[GGA-PBEsol] rock-salt TaC (space group Fm-3m): lattice constant a = 4.440 Å, calculated density = 14.64 g/cc, mean nearest-neighbor separation = 2.220 Å [lab value: a = 4.45 Å, density 14.48 g/cm³ (theoretical density)]
[PBE+D4] SrAuSi3 (space group I4mm), under biaxial strain of +2.25% in the (001) plane (remark: doubtful): elastic strain energy = 9.061 meV atom⁻¹
[rVV10] AlCl3 (space group R-3), on the lattice of FeCl3: m_e* = 0.48 m0
[PET-OMAD-S (machine-learned potential)] ScYN2 (space group I4_1/amd) (remark: without LO-TO splitting): highest optical phonon frequency at Γ = 491 cm^-1
[DFT-LDA] Cs4BiTaCl12 (space group P-3m1) (remark: doubtful: it includes the strain energy of another functional's geometry): ΔH_f = -1.76 eV atom⁻¹
[GGA-PBE] ordered Hf0.25Zr0.25Ti0.5O2 (space group Cmm2): lattice constant a = 6.732 Å, unit-cell parameter b = 6.746 Å, unit cell dimension c = 6.224 Å, calculated density = 5.798 g/cc, mean nearest-neighbor separation = 1.987 Å
[GW (G0W0@PBE)] ordered MoS0.5SeTe0.5 (space group P3m1), under biaxial strain of -1.5% in the (0001) plane (remark: doubtful): calculated band gap E_g = 0.49 eV
[GGA-PBE] InGaNBi (space group P3m1), +3.38% shear strain between [11-20] and [1-100]: density of states N(E) averaged over approximately E_F ± 0.2 eV = 0.204 states/eV per atom, mean Fermi speed = 9.397 10⁵ m/s
[GGA-PBE] β-quartz GeO2 (remark: doubtful): m_h* (harmonic average over directions) = 3.572 m0
[GGA-PBEsol] Ca2Fe2OS2F2 (space group I4/mmm), constrained to the Sr2Fe2OS2F2 lattice (remark: doubtful): net spin moment = 0.81 μ_B/atom
[GGA-PBE] ordered Na0.5Li0.5NbO3 (space group R3), [0001], [11-20] shear strain component = +2.25%: m_h* (harmonic average over directions) = 2.858 m0, elastic strain energy = 0.617 meV atom⁻¹, shear stress = 0.763 GPa
[r²SCAN] wurtzite InN: elastic constant C44 = 50.99 GPa, Poisson's ratio from the Hill-averaged bulk and shear moduli = 0.320, hardness (Vickers, empirical estimate) = 8.581 GPa, longitudinal sound velocity v_l (polycrystalline) = 5.601 km/s, aggregate shear-wave velocity V_S = 2.883 km/s, θ_D from the mean sound velocity = 384.3 K [lab value: nanoindentation hardness 8.8 GPa (295 K, nanoindentation on the basal faces), Debye temperature 660 K (calorimetric, fit over narrow temperature range, heat capacity Debye fit); InN (P63mc): C44 55 GPa (film, grazing-incidence inelastic x-ray scattering)]